Computed values

At the GGA-PBEsol level, Ni2GeSi (space group Pmc2_1) (-2.4% biaxial strain in the (001) plane) shows a volume of 12.3 Å³/atom.
In the lab, unstrained HfSi (Pnma) shows a volume of 16.97 Å³/atom (diffraction). At the GGA-PBE level, FeB-type HfSi (space group Pnma) (-1% uniaxial strain along [100]) shows a volume of 17.1 Å³/atom.
According to GGA-PBEsol, BiScAlN3 (space group P3m1) has a volume of 11.9 Å³/atom.
According to GGA-PBEsol, Ti3ZrO8 (space group C222) has a volume of 12.1 Å³/atom.
As measured, RhY (Pm-3m) at ambient pressure has a volume of 19.77 Å³/atom (diffraction). At the r²SCAN level, B2 RhY (at 4 GPa) shows a volume of 19.3 Å³/atom.
At the MACE-MPA-0 (machine-learned potential) level, Nb5CN4 (space group P-6m2) shows a volume of 11.1 Å³/atom.
At the r²SCAN level, Zn2CdSeTe2 (space group Cm) (+1.2% biaxial strain in the (010) plane) shows a volume of 28.9 Å³/atom.
According to GGA-PBE, Ga2Tl2SeTe3 (space group Fmm2) (+2% biaxial strain in the (100) plane) has a volume of 32.4 Å³/atom.
Experiment gives In (I4/mmm) a volume of 25.49 Å³/atom (diffraction). According to SevenNet-0 (machine-learned potential), In (space group R-3m) has a volume of 27.7 Å³/atom.
At the rev-vdW-DF2 level, WMoN2 (space group P3m1) (P3m1 order with 6% unlike pairs) shows a volume of 10.1 Å³/atom.
According to GGA-PBEsol, InLi3 (space group I4/mmm) has a volume of 17.9 Å³/atom.
At the PBE+D3(BJ) level, BiAuS2 (space group P3m1) shows a volume of 26.3 Å³/atom.
At the PBE+U level, Au2FeVF7 (space group Imma) shows a volume of 14.8 Å³/atom.
At the MACE-MPA-0 (machine-learned potential) level, MnZnTi2O6 (space group R3) shows a volume of 11.1 Å³/atom.
At the SevenNet-l3i5 (machine-learned potential) level, VTiO4 (space group I-4m2) (+2% biaxial strain in the (110) plane) shows a volume of 11.8 Å³/atom.
Measurements on RbCl (Fm-3m) at ambient pressure find a volume of 35.60 Å³/atom (diffraction). According to GGA-PBE, rock salt RbCl (space group Fm-3m) (at 1 GPa) has a volume of 35.3 Å³/atom.